{"formula": "Fe2 Ga1 Ni1", "sg": "F-43m, No. 216", "xc": "r2SCAN", "formation energy [eV/atom]": -0.18}
{"formula": "As1 Ba4 Bi1 Mg2 Sb2", "sg": "Pm, No. 6", "xc": "AM05", "calculated direct gap Eg,dir [eV]": 0.711}
{"formula": "Au5 Ba1", "sg": "F-43m, No. 216", "xc": "PBEsol", "formation energy [eV/atom]": -0.36}
{"formula": "TaRu5", "sg": "Cmmm", "xc": "PBEsol", "lowest optical phonon frequency at Γ (imaginary shown as negative) [cm^-1]": 105.5}
{"formula": "MgSiO3 post-perovskite", "sg": "Cmcm", "case": "+2% uniaxial strain along [010], other dimensions held", "xc": "r²SCAN+D4", "static dielectric constant": 14.9, "expt.": "unstrained MgSiO3 (phase not stated): static permittivity 6 (ceramic, at 1 MHz)"}
{"formula": "Pt1 Ti3 Zn2", "sg": "P4mm, No. 99", "xc": "r2SCAN", "atomic volume [Å^3/atom]": 15.5}
{"formula": "Cu1 La1 O1", "sg": "P4/nmm, No. 129", "case": "using the LaAuO cell parameters", "xc": "HSE06", "density of states within about 0.2 eV of the Fermi energy [states/eV per atom]": 0.175}
{"formula": "Mg2CdZnO4", "sg": "R3m", "xc": "r2SCAN", "formation energy [eV/atom]": -2.14}
{"formula": "B2 PdAl", "sg": "Pm-3m, No. 221", "case": "+1.2% (001) biaxial strain", "xc": "PET-MAD-S 1.6 (machine-learned potential)", "remark": "without LO-TO splitting", "maximum zone-center phonon frequency (no LO-TO splitting) [cm^-1]": 235}
{"formula": "Hf2 S3 Te3 W1", "sg": "P3m1, No. 156", "xc": "rVV10", "C33 [GPa]": 47.41, "C44 [GPa]": 12.91, "Hill-averaged Poisson ratio": 0.242}
{"formula": "AgH4MoNSe4", "sg": "I-4", "xc": "rVV10", "atomic volume [Å^3/atom]": 18.4}
{"formula": "ordered Mg1.75Zn0.25Si", "sg": "P-43m, No. 215", "xc": "SevenNet-0 (machine-learned potential)", "remark": "without LO-TO splitting", "maximum zone-center phonon frequency (no LO-TO splitting) [cm^-1]": 281}
{"formula": "F3 Mo1 Na3 O3", "sg": "R3, No. 146", "xc": "mTASK", "calculated direct gap Eg,dir [eV]": 5.431}
{"formula": "Ba2 Ca1 Sb2", "sg": "P-3m1, No. 164", "xc": "PBEsol", "bulk elastic modulus [GPa]": 29}
{"formula": "Na3 Se4 Ta1", "sg": "I-42m, No. 121", "xc": "vdW-DF-cx", "hole effective mass (harmonic mean over directions) [m0]": 1.808}
{"formula": "ordered Mg0.2Cd0.2Zn0.6Te", "sg": "R3m, No. 160", "xc": "PBEsol", "conduction-band effective mass [m0]": 0.09}
{"formula": "gamma-Ge3N4", "sg": "Fd-3m, No. 227", "case": "+3% [111] uniaxial strain, lateral dimensions fixed", "xc": "PBEsol", "remark": "without LO-TO splitting", "maximum zone-center phonon frequency (no LO-TO splitting) [cm^-1]": 790, "expt.": "unstrained Ge3N4 (Fd-3m): highest zone-centre phonon 856 cm⁻¹ (powder, Raman spectroscopy)"}
{"formula": "Au4 Cr1", "sg": "C2/m, No. 12", "case": "+4.5% (001) biaxial strain", "xc": "HSE06", "atomic volume [Å^3/atom]": 17.8}
{"formula": "Ge1 Hf1 O8 Si2", "sg": "Cmm2, No. 35", "xc": "r2SCAN", "conduction-band effective mass [m0]": 0.48}
{"formula": "ordered Hf0.5Zr0.5O2", "sg": "P21/c, No. 14", "xc": "HSE06", "calculated direct gap Eg,dir [eV]": 5.349}
{"formula": "Cs2P2SO5", "sg": "Imm2", "xc": "PBEsol+D3(BJ)", "remark": "doubtful", "hole effective mass (harmonic mean over directions) [m0]": 1.618}
{"formula": "LaCd2HgSi", "sg": "I4mm", "xc": "HSE06", "atomic volume [Å^3/atom]": 23.4}
{"formula": "InGaSc4N6", "sg": "Cm", "xc": "r2SCAN", "static dielectric constant": 22.7}
{"formula": "MgGe2", "sg": "R-3m", "xc": "PBEsol", "calculated energy band gap [eV]": 0.00}
{"formula": "B4 N1 P2 Sb1", "sg": "P3m1, No. 156", "xc": "HSE06", "calculated energy band gap [eV]": 0.00}
{"formula": "Sn1 Te1", "sg": "Cmcm, No. 63", "xc": "optB88-vdW", "atomic volume [Å^3/atom]": 40.0, "expt.": "Sn1 Te1 (Fm-3m): volume 31.45 Å³/atom (diffraction)"}
{"formula": "Pb3 S4 Se1 Sn2", "sg": "R3m, No. 160", "case": "(0001) plane strained biaxially by +1.6%, remaining dimensions unchanged", "xc": "HLE17", "calculated energy band gap [eV]": 0.98}
{"formula": "Al1 Ba1 H1 Sn1", "sg": "P3m1, No. 156", "xc": "r2SCAN", "calculated direct gap Eg,dir [eV]": 1.412}
{"formula": "Ag3 Al1 Ga1 Sr1", "sg": "P63/mmc, No. 194", "xc": "PBEsol", "formation energy [eV/atom]": -0.26}
{"formula": "Au6 Hf3 Pd2 Sc1", "sg": "I4mm, No. 107", "xc": "PBEsol", "calculated energy band gap [eV]": 0.00}
{"formula": "Pd2 Rh1 Sc1", "sg": "P4/mmm, No. 123", "xc": "PBEsol+DMFT", "largest persistent d-electron local moment in the paramagnet [μ_B]": 0.156, "largest instantaneous d-electron local moment [μ_B]": 1.175, "mass enhancement factor": 1.103}
{"formula": "W3TaGeSi7", "sg": "P4mm", "xc": "PBEsol", "density of states within about 0.4 eV of the Fermi energy [states/eV per atom]": 0.189, "isotropic shear modulus μ (Hill approximation) [GPa]": 180.7, "polycrystalline Young's modulus (Hill) [GPa]": 424.2, "C11 [GPa]": 381.4, "C12 [GPa]": 145.1, "C13 [GPa]": 100.4}